Relaxed structures from a DFT study of Ba on Ta's site in Ta3N5 (Cmcm)

They can include metastable forms and reference structures, such as a clean host or a free molecule. Learned potentials proposed many of the starting structures, and made any amorphous part.

A periodic cell (BaN50Ta29, charge -3), relaxed in r2SCAN with forces of up to 0.17 eV/Å left:
80
Lattice="0 -10.2616 0 0 0 10.2984 -9.6807 -5.1308 0" pbc="T T T"
Ta -9.57 -6.538 0.476
Ta -3.869 -11.605 0.596
N -0.016 -7.037 0.614
Ta -5.818 -6.449 0.569
N -5.771 -12.23 0.714
Ta -7.801 -11.687 0.719
N -7.694 -7.174 0.717
N -3.934 -7.089 0.681
Ta -1.871 -6.514 0.686
N -1.89 -1.806 0.818
N -9.256 -15.007 1.034
N -7.776 -9.789 1.227
N -3.919 -9.729 1.236
N -5.794 -4.619 1.22
N -1.912 -4.59 1.208
Ta -5.802 -13.311 2.572
N -7.6 -12.498 2.573
Ba -1.434 -9.666 2.575
Ta -7.794 -8.257 2.573
Ta -4.053 -8.08 2.572
N -9.65 -7.55 2.571
N -5.884 -7.436 2.571
N -2.209 -7.216 2.571
Ta -1.912 -3.084 2.57
N -3.844 -2.387 2.57
N -7.77 -9.788 3.918
N -3.914 -9.728 3.908
N -5.798 -4.62 3.926
N -1.907 -4.588 3.939
N -9.256 -15.011 4.112
N -1.892 -1.806 4.325
N -5.771 -12.23 4.427
Ta -7.803 -11.687 4.429
N -7.697 -7.176 4.425
N -3.937 -7.091 4.46
N -0.018 -7.036 4.529
Ta -1.873 -6.511 4.458
Ta -3.871 -11.603 4.551
Ta -5.822 -6.451 4.576
Ta -9.577 -6.54 4.673
Ta -9.601 -14.027 5.725
Ta -7.716 -8.95 5.772
Ta -3.867 -8.851 5.767
Ta -1.929 -3.807 5.789
Ta -5.776 -3.718 5.757
N -7.691 -13.412 5.925
N -9.667 -8.345 5.926
N -1.916 -8.303 5.86
N -3.826 -3.122 5.887
N -5.805 -8.304 5.96
N -7.663 -10.76 6.375
N -3.853 -10.717 6.377
N -5.8 -5.581 6.391
N -1.993 -5.606 6.398
N -0.064 -0.496 6.458
N -5.749 -12.956 7.721
N -9.65 -12.902 7.719
Ta -7.709 -12.258 7.722
Ta -3.827 -12.251 7.723
N -7.733 -7.815 7.723
N -3.844 -7.826 7.722
Ta -9.673 -7.165 7.723
Ta -5.808 -7.153 7.723
Ta -1.891 -7.148 7.721
N -1.936 -2.708 7.721
N -5.806 -5.582 9.048
N -1.985 -5.604 9.042
N -0.062 -0.497 8.986
N -7.657 -10.76 9.067
N -3.846 -10.717 9.065
N -7.691 -13.411 9.517
N -9.668 -8.346 9.519
N -5.805 -8.304 9.486
N -1.916 -8.302 9.584
N -3.827 -3.123 9.556
Ta -9.601 -14.026 9.717
Ta -7.718 -8.95 9.669
Ta -3.868 -8.851 9.673
Ta -1.929 -3.805 9.657
Ta -5.778 -3.719 9.685

A periodic cell (BaN50Ta29, charge -1), relaxed in r2SCAN with forces of up to 0.25 eV/Å left:
80
Lattice="0 -10.2616 0 0 0 10.2984 -9.6807 -5.1308 0" pbc="T T T"
Ta -9.641 -6.578 0.405
Ta -3.876 -11.601 0.604
N -0.026 -7.12 0.618
Ta -5.808 -6.488 0.586
N -5.796 -12.228 0.727
Ta -7.801 -11.689 0.681
N -7.725 -7.186 0.7
N -3.907 -7.105 0.683
Ta -1.903 -6.516 0.675
N -1.915 -1.911 0.748
N -9.19 -15.086 0.868
N -7.786 -9.808 1.211
N -3.846 -9.751 1.235
N -5.811 -4.643 1.218
N -1.91 -4.617 1.201
Ta -7.707 -8.286 2.504
N -9.668 -7.576 2.528
N -5.817 -7.528 2.54
Ta -1.994 -3.11 2.512
N -3.876 -2.412 2.538
Ta -5.833 -13.328 2.559
N -7.668 -12.557 2.588
Ta -3.915 -8.168 2.563
N -2.141 -7.251 2.582
Ba -0.266 -8.901 2.787
N -7.761 -9.797 3.901
N -3.789 -9.739 3.907
N -5.872 -4.628 3.912
N -1.941 -4.623 3.915
N -7.69 -7.184 4.347
N -1.972 -1.984 4.347
N -5.78 -12.219 4.394
N -3.919 -7.097 4.444
Ta -7.759 -11.646 4.459
Ta -3.87 -11.601 4.516
Ta -9.663 -6.92 4.455
Ta -5.819 -6.475 4.541
Ta -1.96 -6.457 4.5
N -0.025 -7.058 4.661
N -9.565 -5.07 4.879
Ta -5.815 -3.736 5.748
Ta -7.675 -8.933 5.775
Ta -3.868 -8.859 5.759
Ta -2.015 -3.781 5.789
N -9.679 -8.364 5.867
N -5.795 -8.284 5.92
N -3.887 -3.133 5.889
N -7.694 -13.38 5.969
Ta -0.002 -8.58 6.048
N -1.971 -8.265 5.987
N -9.639 -5.541 6.279
N -7.589 -10.73 6.372
N -3.87 -10.726 6.352
N -5.821 -5.595 6.364
N -2.094 -5.582 6.396
N -5.74 -12.945 7.728
Ta -3.836 -12.232 7.713
N -7.74 -7.832 7.686
N -3.908 -7.805 7.738
Ta -5.829 -7.123 7.719
N -1.949 -2.71 7.682
Ta -0.002 -1.98 7.654
N -9.664 -12.756 7.805
Ta -7.61 -12.209 7.755
Ta -2.025 -7.086 7.791
N -0.185 -0.479 8.87
N -7.656 -10.75 9.089
N -3.869 -10.724 9.065
N -5.815 -5.595 9.057
N -2.028 -5.581 9.074
N -9.675 -8.314 9.421
N -7.695 -13.422 9.483
N -5.818 -8.303 9.496
N -1.942 -8.302 9.525
N -3.849 -3.133 9.541
Ta -9.631 -14.008 9.643
Ta -7.722 -8.915 9.643
Ta -1.958 -3.758 9.649
Ta -3.878 -8.866 9.681
Ta -5.787 -3.743 9.689

A periodic cell (BaN50Ta29, charge +1), relaxed in r2SCAN with forces of up to 0.43 eV/Å left:
80
Lattice="0 -10.2616 0 0 0 10.2984 -9.6807 -5.1308 0" pbc="T T T"
N -0.113 -10.147 0.357
Ta -3.882 -11.593 0.61
N -0.003 -7.085 0.571
Ta -5.792 -6.462 0.605
N -5.784 -12.213 0.735
Ta -7.734 -11.637 0.683
N -3.89 -7.099 0.706
Ta -1.939 -6.499 0.688
Ta -0.001 -1.703 0.676
N -7.697 -7.119 0.775
N -1.993 -2.02 0.779
N -7.741 -9.77 1.232
N -3.823 -9.75 1.232
N -5.852 -4.619 1.23
N -1.932 -4.644 1.239
Ta -5.83 -13.329 2.579
N -7.644 -12.499 2.573
Ba -0.037 -8.93 2.558
Ta -7.636 -8.255 2.569
Ta -3.874 -8.193 2.571
N -9.678 -7.518 2.576
N -5.783 -7.535 2.563
N -2.065 -7.336 2.577
Ta -2.056 -3.12 2.575
N -3.902 -2.418 2.585
N -7.751 -9.781 3.907
N -3.83 -9.749 3.914
N -5.866 -4.621 3.924
N -1.924 -4.627 3.923
N -5.796 -12.22 4.426
N -7.687 -7.167 4.368
N -3.905 -7.09 4.425
N -1.98 -1.97 4.371
Ta -7.745 -11.634 4.467
Ta -3.887 -11.592 4.542
Ta -9.672 -6.83 4.477
Ta -5.801 -6.464 4.547
Ta -1.949 -6.493 4.468
N -0.013 -7.085 4.577
N -9.523 -15.271 4.795
Ta -7.658 -8.913 5.756
Ta -3.873 -8.862 5.756
Ta -2.024 -3.767 5.763
Ta -5.824 -3.733 5.765
Ta -0.012 -8.576 5.904
N -9.674 -8.273 5.908
N -5.797 -8.279 5.921
N -1.992 -8.224 5.942
N -3.884 -3.143 5.91
N -7.703 -13.376 5.973
N -7.638 -10.714 6.366
N -3.86 -10.724 6.373
N -5.828 -5.595 6.375
N -2.07 -5.564 6.373
N -0.344 -0.225 7.197
N -5.755 -12.923 7.726
N -9.679 -12.695 7.725
Ta -7.626 -12.183 7.729
Ta -3.855 -12.244 7.723
N -7.726 -7.879 7.715
N -3.919 -7.797 7.723
Ta -9.667 -7.352 7.726
Ta -5.806 -7.117 7.725
Ta -2.038 -7.047 7.723
N -1.946 -2.732 7.734
N -9.333 -5.353 8.244
N -7.631 -10.701 9.074
N -3.848 -10.73 9.076
N -5.821 -5.592 9.07
N -2.05 -5.577 9.08
N -7.689 -13.356 9.511
N -5.796 -8.275 9.532
N -1.977 -8.254 9.466
N -3.885 -3.15 9.536
N 0.001 -3.143 9.539
Ta 0 -8.577 9.551
Ta -7.658 -8.905 9.684
Ta -3.865 -8.862 9.682
Ta -2.03 -3.774 9.688
Ta -5.817 -3.734 9.684

A periodic cell (BaN50Ta29, atomic moments summing to 0.7 μB), relaxed in r2SCAN with forces of up to 1.01 eV/Å left:
80
Lattice="0 -10.2616 0 0 0 10.2984 -9.6807 -5.1308 0" pbc="T T T"
N -9.523 -15.24 0.55
N -0.018 -7.064 0.546
Ta -3.887 -11.588 0.611
Ta -5.792 -6.465 0.597
N -5.791 -12.218 0.73
Ta -7.767 -11.653 0.672
N -3.9 -7.095 0.688
Ta -9.659 -6.804 0.703
Ta -1.931 -6.483 0.656
N -7.684 -7.165 0.778
N -1.97 -1.958 0.787
N -7.733 -9.789 1.234
N -3.826 -9.739 1.234
N -5.848 -4.623 1.227
N -1.945 -4.618 1.225
Ta -5.844 -13.322 2.574
N -7.656 -12.511 2.575
Ba -0.174 -8.817 2.571
Ta -7.623 -8.285 2.572
Ta -3.883 -8.17 2.575
N -9.665 -7.566 2.578
N -5.779 -7.523 2.574
N -2.122 -7.238 2.574
Ta -2.065 -3.12 2.575
N -3.904 -2.411 2.576
N -7.736 -9.789 3.918
N -3.818 -9.739 3.914
N -5.845 -4.624 3.925
N -1.948 -4.616 3.926
N -5.792 -12.218 4.418
N -7.684 -7.169 4.369
N -1.969 -1.955 4.365
Ta -7.769 -11.655 4.478
Ta -3.889 -11.587 4.542
N -3.904 -7.096 4.457
Ta -9.658 -6.796 4.454
Ta -1.935 -6.481 4.496
N -9.493 -15.233 4.594
N -0.021 -7.066 4.599
Ta -5.797 -6.465 4.556
Ta -7.678 -8.915 5.761
Ta -3.865 -8.859 5.766
Ta -2.005 -3.762 5.77
Ta -5.814 -3.734 5.764
Ta -9.672 -13.831 5.885
N -9.675 -8.263 5.891
N -5.801 -8.285 5.937
N -3.878 -3.134 5.908
N -7.702 -13.376 5.957
N -1.964 -8.255 5.956
N -7.663 -10.715 6.373
N -3.87 -10.723 6.374
N -5.824 -5.592 6.381
N -2.033 -5.562 6.386
N -0.113 -0.254 7.037
N -5.761 -12.936 7.725
N -9.669 -12.752 7.723
Ta -7.659 -12.2 7.726
Ta -3.861 -12.25 7.725
N -7.741 -7.863 7.726
N -3.903 -7.793 7.724
Ta -9.676 -7.312 7.725
Ta -5.807 -7.132 7.724
Ta -1.997 -7.071 7.725
N -1.949 -2.737 7.724
N -0.06 -0.252 8.39
N -7.658 -10.713 9.075
N -3.86 -10.724 9.073
N -5.819 -5.593 9.066
N -2.036 -5.562 9.06
N -7.703 -13.379 9.493
N -5.801 -8.286 9.514
N -1.963 -8.258 9.488
N -3.879 -3.136 9.543
Ta -9.673 -13.837 9.559
N -9.679 -8.261 9.558
Ta -7.677 -8.91 9.682
Ta -3.866 -8.858 9.679
Ta -2.01 -3.764 9.678
Ta -5.816 -3.736 9.682

A periodic cell (BaN50Ta29, charge -3), relaxed in r2SCAN with forces of up to 0.37 eV/Å left:
80
Lattice="0 -10.2616 0 0 0 10.2984 -9.6807 -5.1308 0" pbc="T T T"
Ta -9.674 -6.489 0.549
Ta -7.733 -11.645 0.638
Ta -3.863 -11.622 0.632
Ta -5.808 -6.49 0.63
Ta -1.936 -6.516 0.636
N -7.749 -7.069 0.745
N -0.001 -7.077 0.748
N -1.931 -1.942 0.747
N -5.804 -12.219 0.765
N -3.88 -7.094 0.767
N -9.679 -14.894 1.107
N -7.735 -9.797 1.236
N -3.916 -9.773 1.234
N -1.978 -4.68 1.238
N -5.78 -4.646 1.235
N -0.004 -2.548 2.435
N -5.826 -7.568 2.542
Ta -1.978 -3.179 2.546
N -3.868 -2.438 2.523
N -7.73 -12.707 2.563
Ta -7.731 -8.308 2.559
Ta -0.01 -8.262 2.618
Ta -3.898 -8.241 2.566
N -1.951 -7.591 2.57
Ta -5.807 -3.112 2.568
N 0.001 -9.897 3.671
N -7.709 -9.795 3.917
N -3.865 -9.758 3.932
N -1.954 -4.681 3.913
N -5.798 -4.631 3.93
Ta -0.014 -1.404 4.233
N -9.672 -12.166 4.314
N -5.749 -12.197 4.313
N -7.761 -7.129 4.34
N -3.924 -7.058 4.322
N -1.95 -2.031 4.304
Ta -3.837 -11.618 4.54
Ta -5.839 -6.489 4.547
Ta -7.726 -11.684 4.576
Ta -1.943 -6.562 4.574
Ta -7.772 -8.908 5.733
Ta -1.906 -3.792 5.721
Ta -3.909 -8.843 5.764
Ta -5.751 -3.709 5.761
N -5.808 -8.216 5.912
N -3.855 -3.087 5.916
N -7.529 -13.213 5.96
N -9.675 -8.799 6.042
N -2.119 -8.105 5.964
N -0.148 -1.179 6.136
Ba -9.645 -14.294 6.175
N -7.524 -10.7 6.387
N -3.821 -10.715 6.376
N -5.866 -5.578 6.377
N -2.139 -5.579 6.385
Ta -3.836 -12.256 7.733
Ta -7.667 -12.165 7.748
Ta -5.823 -7.124 7.734
Ta -1.972 -7.048 7.744
Ta -0.007 -2.108 7.731
N -5.73 -12.954 7.803
N -7.731 -7.858 7.759
N -3.937 -7.815 7.801
N -1.961 -2.772 7.78
N -9.67 -12.528 7.982
N -9.667 -5.577 8.92
N -7.612 -10.702 9.114
N -3.853 -10.722 9.074
N -5.81 -5.592 9.075
N -2.048 -5.584 9.114
N -1.958 -8.299 9.54
N -7.715 -13.411 9.552
Ta -0.003 -8.825 9.645
N -5.818 -8.258 9.582
N -0.003 -3.221 9.626
N -3.868 -3.126 9.598
Ta -7.74 -8.865 9.687
Ta -3.893 -8.871 9.668
Ta -5.799 -3.741 9.672
Ta -1.962 -3.744 9.681

A periodic cell (BaN50Ta29, charge -1), relaxed in r2SCAN with forces of up to 0.36 eV/Å left:
80
Lattice="0 -10.2616 0 0 0 10.2984 -9.6807 -5.1308 0" pbc="T T T"
Ta -7.724 -11.651 0.633
Ta -3.871 -11.609 0.635
Ta -9.673 -6.502 0.592
Ta -5.8 -6.476 0.639
Ta -1.947 -6.515 0.634
N -0.002 -7.099 0.731
N -5.807 -12.225 0.759
N -7.739 -7.072 0.76
N -3.874 -7.092 0.761
N -1.941 -1.943 0.76
N 0.001 -9.78 1.104
N -7.701 -9.815 1.246
N -3.886 -9.763 1.236
N -1.988 -4.683 1.246
N -5.801 -4.631 1.234
N -0.002 -2.581 2.413
Ta -7.675 -8.306 2.544
N -5.793 -7.564 2.538
Ta -2.027 -3.171 2.545
N -3.895 -2.43 2.536
N -7.742 -12.687 2.566
Ta -3.877 -8.229 2.579
Ta -0.012 -8.237 2.611
N -1.943 -7.562 2.57
Ta -5.828 -3.099 2.585
N -9.676 -15.003 3.67
N -7.663 -9.787 3.934
N -3.887 -9.743 3.935
N -2.01 -4.654 3.934
N -5.799 -4.614 3.934
Ta 0 -1.407 4.064
N -7.733 -7.093 4.273
N -0.001 -7.051 4.304
N -1.954 -1.964 4.274
N -5.779 -12.196 4.362
N -3.902 -7.055 4.353
Ta -3.859 -11.587 4.528
Ta -5.822 -6.459 4.53
Ta -7.776 -11.683 4.589
Ta -1.908 -6.549 4.586
Ta -7.696 -8.882 5.713
Ta -1.979 -3.746 5.711
Ta -3.891 -8.831 5.782
Ta -5.788 -3.7 5.785
N -9.674 -8.201 5.907
N -5.833 -8.239 5.909
N -3.842 -3.113 5.913
N -7.6 -13.252 5.965
N -2.085 -8.114 5.962
N -0.002 -1.592 6.057
Ba -0.009 -9.424 6.235
N -7.835 -10.669 6.394
N -3.794 -10.711 6.373
N -5.876 -5.58 6.373
N -1.848 -5.533 6.394
Ta -7.723 -12.201 7.73
Ta -1.942 -7.063 7.727
N -5.74 -12.929 7.773
Ta -3.841 -12.247 7.752
N -7.723 -7.906 7.797
N -3.938 -7.798 7.776
Ta -5.827 -7.116 7.757
N -1.952 -2.772 7.796
N 0.001 -7.503 7.927
Ta -9.674 -7.302 7.946
N -9.675 -5.596 8.908
N -7.618 -10.722 9.104
N -3.859 -10.722 9.078
N -5.818 -5.591 9.079
N -2.049 -5.592 9.106
N -7.726 -13.418 9.528
N -1.957 -8.294 9.524
N -5.8 -8.26 9.594
N -3.881 -3.13 9.593
Ta -7.684 -8.902 9.7
Ta -3.881 -8.867 9.679
Ta -0.01 -8.8 9.684
N -9.679 -8.378 9.663
Ta -2.004 -3.767 9.7
Ta -5.811 -3.735 9.678

A periodic cell (BaN50Ta29, charge +1), relaxed in r2SCAN with forces of up to 0.36 eV/Å left:
80
Lattice="0 -10.2616 0 0 0 10.2984 -9.6807 -5.1308 0" pbc="T T T"
Ta -7.686 -11.629 0.606
Ta -3.863 -11.592 0.643
Ta -5.82 -6.463 0.645
Ta -1.994 -6.494 0.61
Ta 0 -1.477 0.623
N -0.006 -7.063 0.717
N -5.79 -12.207 0.759
N -7.751 -7.074 0.817
N -3.899 -7.077 0.76
N -1.939 -1.946 0.814
N -7.655 -9.801 1.23
N -3.874 -9.749 1.247
N -2.04 -4.669 1.23
N -5.819 -4.618 1.245
N -0.006 -9.809 1.324
Ta -0.018 -8.035 2.518
N -0.007 -2.708 2.485
Ta -5.834 -13.342 2.596
N -7.735 -12.618 2.563
Ta -7.625 -8.342 2.574
Ta -3.879 -8.209 2.589
N -5.781 -7.564 2.565
N -1.957 -7.487 2.564
Ta -2.084 -3.206 2.574
N -3.914 -2.426 2.562
N -0.001 -10.055 2.787
N -3.885 -9.725 3.946
N -5.812 -4.595 3.944
Ta -0.002 -1.418 3.945
N -7.666 -9.778 3.966
N -2.019 -4.643 3.964
N -0.006 -7.114 4.323
N -7.751 -7.025 4.256
N -1.94 -1.901 4.261
N -5.786 -12.183 4.382
N -3.902 -7.041 4.372
Ta -3.855 -11.571 4.536
Ta -5.83 -6.439 4.542
Ta -7.763 -11.676 4.603
Ta -1.931 -6.537 4.604
Ta -7.716 -8.882 5.754
Ta -3.916 -8.824 5.787
N -9.675 -8.15 5.843
Ta -5.771 -3.693 5.792
Ta -1.966 -3.742 5.752
N -5.851 -8.226 5.919
N -3.833 -3.1 5.923
N -7.604 -13.259 5.964
Ba -0.01 -9.389 5.961
N -2.088 -8.117 5.965
N -0.002 -1.565 6.01
N -7.864 -10.68 6.413
N -3.809 -10.696 6.383
N -5.866 -5.567 6.384
N -1.822 -5.541 6.414
Ta -7.709 -12.238 7.725
Ta -1.969 -7.102 7.728
N -5.751 -12.902 7.782
Ta -3.837 -12.229 7.754
N -7.749 -7.882 7.792
N -3.934 -7.772 7.788
Ta -5.836 -7.1 7.758
N -1.932 -2.747 7.791
N -0.004 -7.727 7.929
Ta -9.677 -7.211 7.925
N -9.679 -5.577 9.009
N -7.693 -10.717 9.079
N -3.852 -10.714 9.092
N -5.833 -5.584 9.093
N -1.989 -5.584 9.081
N -7.724 -13.408 9.563
N -5.819 -8.254 9.588
N -1.965 -8.281 9.561
N -3.872 -3.123 9.585
Ta -7.691 -8.896 9.69
Ta -3.894 -8.861 9.695
Ta -0.012 -8.78 9.656
Ta -2.007 -3.761 9.691
Ta -5.804 -3.731 9.694
N -0.002 -3.167 9.672

A periodic cell (BaN50Ta29, charge +3), relaxed in r2SCAN with forces of up to 0.87 eV/Å left:
80
Lattice="0 -10.2616 0 0 0 10.2984 -9.6807 -5.1308 0" pbc="T T T"
Ta -7.763 -11.621 0.607
Ta -3.88 -11.628 0.597
Ta -9.626 -6.466 0.61
Ta -5.758 -6.451 0.6
N -9.672 -12.245 0.737
N -5.829 -12.22 0.726
N -7.692 -7.078 0.719
Ta -1.918 -6.539 0.672
N -1.912 -1.973 0.699
N -3.856 -7.107 0.751
N -9.67 -14.914 1.176
N -7.67 -9.761 1.215
N -3.883 -9.772 1.203
N -2.058 -4.669 1.232
N -5.844 -4.63 1.191
N -9.658 -7.604 2.433
Ta -5.847 -13.346 2.52
Ta -7.626 -8.261 2.54
Ta -2.036 -3.111 2.481
N -3.881 -2.404 2.495
N -7.772 -12.715 2.574
Ta -3.834 -8.267 2.59
N -1.923 -7.577 2.551
N -5.748 -7.537 2.577
Ta -9.679 -13.483 2.741
N -7.691 -9.702 3.933
N -3.758 -9.749 3.925
N -5.643 -4.61 3.87
N -1.847 -4.563 3.883
N -0.029 -9.872 3.968
Ta -0.029 -1.484 4.117
N -5.784 -12.186 4.271
N -7.717 -6.969 4.338
N -0.029 -7.025 4.323
N -1.969 -1.991 4.325
Ta -1.874 -6.363 4.385
Ta -7.813 -11.633 4.535
Ta -3.895 -11.586 4.483
N -3.789 -7.142 4.478
Ta -5.744 -6.431 4.479
Ta -7.845 -8.803 5.709
Ta -5.672 -3.639 5.669
Ta -4.113 -8.858 5.787
Ta -1.894 -3.68 5.765
N -7.5 -13.134 5.885
N -5.905 -8.288 5.889
N -3.792 -3.1 5.891
N -0.024 -2.794 5.904
N -4.174 -10.75 6.328
N -1.877 -5.649 6.27
N -5.877 -5.546 6.314
N -8.016 -10.604 6.371
N -1.936 -9.65 6.431
Ba -8.495 -4.916 6.51
N -1.376 -10.542 6.787
N -3.752 -7.79 7.524
Ta -3.932 -12.259 7.738
Ta -7.787 -12.134 7.658
N -7.726 -7.691 7.738
N -0.003 -7.705 7.749
Ta -5.753 -7.091 7.733
N -5.781 -12.93 7.751
Ta -1.833 -6.948 7.805
N -1.978 -2.82 7.76
Ta -0.049 -2.196 7.983
N -3.768 -10.727 9.042
N -9.658 -5.622 8.981
N -5.768 -5.583 9.033
N -7.645 -10.694 9.082
N -1.862 -5.582 9.106
N -7.758 -13.392 9.473
N -5.722 -8.265 9.453
N -1.933 -8.258 9.534
N -9.652 -8.388 9.573
Ta -5.846 -3.712 9.642
N -3.898 -3.143 9.568
Ta -7.621 -8.872 9.68
Ta -3.815 -8.89 9.697
Ta 0 -8.797 9.714
Ta -2.029 -3.737 9.726

A periodic cell (BaN50Ta29, charge -2, atomic moments summing to 0.7 μB), relaxed in r2SCAN with forces of up to 0.32 eV/Å left:
80
Lattice="0 -10.2616 0 0 0 10.2984 -9.6807 -5.1308 0" pbc="T T T"
Ta -7.73 -11.649 0.639
Ta -3.868 -11.621 0.639
Ta -9.672 -6.503 0.562
Ta -5.802 -6.487 0.638
Ta -1.939 -6.517 0.636
N -0.001 -7.093 0.746
N -5.808 -12.223 0.766
N -7.743 -7.074 0.754
N -3.874 -7.096 0.769
N -1.933 -1.947 0.755
N -9.678 -14.909 1.106
N -7.716 -9.807 1.243
N -3.903 -9.772 1.241
N -1.986 -4.685 1.244
N -5.792 -4.642 1.24
N -0.001 -2.568 2.428
N -5.809 -7.566 2.546
Ta -2.001 -3.178 2.544
N -3.881 -2.439 2.53
N -7.737 -12.701 2.57
Ta -7.703 -8.309 2.554
Ta -0.012 -8.254 2.615
Ta -3.888 -8.239 2.577
N -1.946 -7.582 2.577
Ta -5.816 -3.108 2.579
N -0.002 -9.895 3.672
N -7.68 -9.794 3.926
N -3.873 -9.752 3.939
N -1.978 -4.673 3.924
N -5.795 -4.623 3.938
Ta -0.007 -1.414 4.154
N -9.675 -12.184 4.317
N -5.763 -12.195 4.335
N -7.748 -7.112 4.308
N -3.912 -7.056 4.34
N -1.953 -2.003 4.287
Ta -3.845 -11.606 4.539
Ta -5.831 -6.477 4.541
Ta -7.748 -11.687 4.58
Ta -1.927 -6.56 4.579
Ta -7.725 -8.901 5.725
Ta -1.945 -3.775 5.716
Ta -3.898 -8.84 5.777
Ta -5.765 -3.706 5.776
N -5.815 -8.222 5.913
N -3.851 -3.093 5.919
N -7.556 -13.225 5.967
N -9.676 -8.602 5.997
N -2.102 -8.111 5.968
N -0.07 -1.292 6.118
Ba -9.659 -14.393 6.199
N -7.663 -10.688 6.397
N -3.809 -10.714 6.38
N -5.873 -5.578 6.381
N -2.022 -5.561 6.394
Ta -3.837 -12.254 7.747
Ta -5.821 -7.121 7.748
Ta -1.96 -7.064 7.743
N -5.735 -12.946 7.798
Ta -7.691 -12.188 7.75
N -7.718 -7.885 7.784
N -3.935 -7.811 7.796
Ta -9.675 -7.285 7.821
N -1.962 -2.777 7.795
N -9.673 -12.575 7.959
N -9.671 -5.591 8.907
N -7.618 -10.715 9.114
N -3.856 -10.726 9.081
N -5.808 -5.595 9.082
N -2.04 -5.593 9.114
N -7.721 -13.418 9.546
N -1.956 -8.301 9.537
N -9.68 -8.363 9.639
N -5.808 -8.262 9.594
N -3.874 -3.131 9.604
Ta -7.714 -8.884 9.696
Ta -3.888 -8.874 9.68
Ta -0.006 -8.824 9.666
Ta -1.979 -3.757 9.688
Ta -5.802 -3.742 9.681

A periodic cell (BaN50Ta29, atomic moments summing to 0.7 μB), relaxed in r2SCAN with forces of up to 0.51 eV/Å left:
80
Lattice="0 -10.2616 0 0 0 10.2984 -9.6807 -5.1308 0" pbc="T T T"
Ta -7.715 -11.663 0.628
Ta -3.866 -11.603 0.637
Ta -9.675 -6.49 0.584
Ta -5.806 -6.473 0.643
Ta -1.953 -6.527 0.63
N 0 -7.098 0.729
N -5.796 -12.231 0.766
N -7.741 -7.074 0.762
N -3.881 -7.097 0.766
N -1.94 -1.947 0.761
N -0.006 -9.783 1.107
N -7.677 -9.817 1.247
N -3.877 -9.762 1.242
N -2.014 -4.684 1.248
N -5.806 -4.631 1.241
N -0.002 -2.598 2.389
Ta -7.666 -8.319 2.546
N -7.732 -12.674 2.57
Ta -3.88 -8.226 2.585
Ta -0.01 -8.205 2.608
N -5.803 -7.56 2.559
N -1.949 -7.55 2.574
Ta -2.032 -3.184 2.55
Ta -5.821 -3.098 2.595
N -3.884 -2.423 2.562
N -9.658 -14.966 3.666
N -7.655 -9.783 3.944
N -3.894 -9.742 3.939
N -5.79 -4.615 3.936
N -2.016 -4.647 3.943
Ta -9.678 -6.511 3.965
N -7.764 -7.075 4.299
N -0.001 -7.026 4.295
N -1.919 -1.936 4.304
N -5.777 -12.2 4.377
N -3.904 -7.054 4.362
Ta -3.858 -11.582 4.53
Ta -5.821 -6.451 4.533
Ta -7.773 -11.685 4.583
Ta -1.91 -6.552 4.581
Ta -7.665 -8.898 5.726
Ta -2.009 -3.762 5.726
Ta -3.881 -8.833 5.787
Ta -5.802 -3.699 5.795
N -5.822 -8.246 5.914
N -3.851 -3.119 5.916
N -7.622 -13.261 5.96
N -9.673 -8.258 5.958
N -2.067 -8.119 5.958
N -9.674 -6.858 5.986
Ba -0.014 -9.457 6.237
N -7.81 -10.675 6.402
N -3.777 -10.711 6.378
N -5.906 -5.583 6.376
N -1.872 -5.538 6.402
Ta -7.729 -12.215 7.728
Ta -1.94 -7.075 7.728
N -5.748 -12.937 7.766
Ta -3.851 -12.241 7.753
N -7.726 -7.875 7.791
N -3.927 -7.799 7.777
Ta -5.816 -7.11 7.76
N -1.947 -2.736 7.784
N -9.68 -12.668 7.922
Ta -9.674 -7.367 8.014
N -9.675 -5.616 8.905
N -7.626 -10.727 9.102
N -3.868 -10.723 9.086
N -5.806 -5.593 9.087
N -2.036 -5.594 9.105
N -7.724 -13.416 9.537
N -1.955 -8.289 9.535
N -5.798 -8.263 9.585
N -3.882 -3.132 9.581
Ta -7.665 -8.916 9.714
Ta -3.879 -8.867 9.686
Ta -0.008 -8.803 9.684
N -9.679 -8.406 9.677
Ta -2.021 -3.78 9.72
Ta -5.809 -3.737 9.687
